Calculated properties

crystal  space group  system  method  remark  result  measured
c-boron monoarsenide  -  +1.2% isotropic strain within the (111) plane  GFN1-xTB (tight binding)  -  harmonic average of the effective mass of holes over crystal directions 0.203 mₑ; energy difference ΔE with respect to the unstrained lattice 4.542 meV atom⁻¹; average in-plane normal stress (+ tensile, − compressive) 4.518 GPa  -
AlInN2  R3m, #160  lattice parameters set to GaAlN2 values  GGA-PBE  -  harmonic average of the effective mass of holes over crystal directions 0.497 mₑ  -
berndtite (tin(IV) sulfide)  P-3m1, #164  -1.5% isotropic strain within the (0001) plane  r2SCAN+D3(BJ)  -  harmonic average of the effective mass of holes over crystal directions 0.584 mₑ; energy difference ΔE with respect to the unstrained lattice 5.854 meV atom⁻¹; average in-plane normal stress (+ tensile, − compressive) -2.621 GPa  -
hawleyite (cadmium(II) sulfide)  -  under 2 GPa pressure  SCAN  -  harmonic average of the effective mass of holes over crystal directions 0.336 mₑ  CdS (P63mc) at ambient pressure: hole mass = 0.81 m_e (300 K)
zinc-blende GaP  F-43m  +1.5% biaxial strain in the (001) plane, other dimensions held  rSCAN  -  harmonic average of the effective mass of holes over crystal directions 0.211 mₑ; energy difference ΔE with respect to the unstrained lattice 5.771 meV atom⁻¹; average in-plane normal stress (+ tensile, − compressive) 2.941 GPa  unstrained GaP (zincblende, F-43m): hole mass = 0.5 m_e (300 K)
rutile stannic oxide  P42/mnm, #136  -0.5% isotropic strain within the (001) plane  GGA-PBE  -  harmonic average of the effective mass of holes over crystal directions 1.478 mₑ  -
zinc-blende aluminium antimonide  -  shear strain of +1.8% between the [001] and [110] directions  GGA-PBEsol  -  harmonic average of the effective mass of holes over crystal directions 0.181 mₑ; Hill shear modulus 29.18 GPa; Hill-averaged Young's modulus 74.11 GPa; energy difference ΔE with respect to the unstrained lattice 1.100 meV atom⁻¹; τ 0.669 GPa  unstrained AlSb (F-43m): hole mass = 0.39 m_e, shear modulus = 31.9 GPa; unstrained AlSb (zincblende, F-43m): Young's modulus = 79.4 GPa (isotropic polycrystal average)
AlGaP2  P3m1, #156  -  r²SCAN  -  harmonic average of the effective mass of holes over crystal directions 0.343 mₑ  -
Na2O (disodium oxide)  Fm-3m, #225  uniaxially strained by -3% along [001], zero transverse strain  LAK  doubtful  harmonic average of the effective mass of holes over crystal directions 1.721 mₑ  -
KMgP  P4/nmm, #129  -  GGA-PBEsol  doubtful  harmonic average of the effective mass of holes over crystal directions 0.733 mₑ  -
AgCaFTe  P4/nmm, #129  -  r²SCAN  doubtful  harmonic average of the effective mass of holes over crystal directions 0.497 mₑ  -
BGa3P4  P-43m, #215  -  GGA-PBEsol  -  harmonic average of the effective mass of holes over crystal directions 0.327 mₑ; Hill shear modulus 64.73 GPa; Hill-averaged Young's modulus 159.6 GPa; maximum zone-centre vibrational frequency of the computational cell 588.4 cm⁻¹; enthalpy of mixing ΔH_mix from the F-43m end members BP and GaP 131.6 meV atom⁻¹; Poisson's ratio (Voigt–Reuss–Hill average) 0.233  -
carbon dioxide phase V  -  -  DFT-LDA  -  harmonic average of the effective mass of holes over crystal directions 1.605 mₑ  -
cubic perovskite RbZnF3  Pm-3m  -  r²SCAN  doubtful  harmonic average of the effective mass of holes over crystal directions 1.141 mₑ  -
zinc-blende beryllium sulphide  -  -  WC  -  harmonic average of the effective mass of holes over crystal directions 0.454 mₑ  -
zinc-blende aluminium phosphide  F-43m, #216  under 6 GPa pressure  GGA-PBEsol  -  harmonic average of the effective mass of holes over crystal directions 0.355 mₑ; Hill shear modulus 45.04 GPa; Hill-averaged Young's modulus 119.0 GPa; C11 149.5 GPa; C12 91.26 GPa  -
B3N4Sc  P-43m, #215  -  GGA-PBEsol  -  harmonic average of the effective mass of holes over crystal directions 1.589 mₑ  -
zinc-blende AlAs  F-43m  +1% uniaxial strain along [001]  GGA-PBEsol  -  harmonic average of the effective mass of holes over crystal directions 0.227 mₑ; Hill shear modulus 39.52 GPa; Hill-averaged Young's modulus 100.1 GPa; energy difference ΔE with respect to the unstrained lattice 0.510 meV atom⁻¹; σ (uniaxial, tension positive) 0.737 GPa  unstrained AlAs (F-43m): shear modulus = 42.4 GPa, Young's modulus = 116 GPa
HfPtSi  F-43m  -  GLLB-SC  -  harmonic average of the effective mass of holes over crystal directions 0.421 mₑ  -
ZnO (zinc(II) oxide)  F-43m, #216  +2% isotropic strain within the (001) plane  GGA-PBEsol  -  harmonic average of the effective mass of holes over crystal directions 0.306 mₑ; Hill shear modulus 39.26 GPa; Hill-averaged Young's modulus 107.8 GPa; energy difference ΔE with respect to the unstrained lattice 2.386 meV atom⁻¹; average in-plane normal stress (+ tensile, − compressive) 1.832 GPa  unstrained ZnO (P63mc): shear modulus = 47 GPa; unstrained ZnO (hexagonal, P63mc): Young's modulus = 122 GPa (293 K, polycrystal average from single-crystal data); unstrained ZnO (wurtzite, P63mc): hole mass = 0.59 m_e
zinc-blende CdTe  F-43m  +2.4% biaxial strain in the (001) plane  WC  -  harmonic average of the effective mass of holes over crystal directions 0.113 mₑ  unstrained CdTe (zincblende, F-43m): hole mass = 0.63 m_e (300 K)
AlBP2  P-4m2, #115  -  r²SCAN  -  harmonic average of the effective mass of holes over crystal directions 0.318 mₑ  -
RbI (rubidium iodide)  Pm-3m, #221  lattice parameters set to CsI values  GGA-PBEsol  -  harmonic average of the effective mass of holes over crystal directions 0.974 mₑ  -
Al2AsSb  P-4m2, #115  under 3 GPa pressure  RPBE  -  harmonic average of the effective mass of holes over crystal directions 0.219 mₑ  -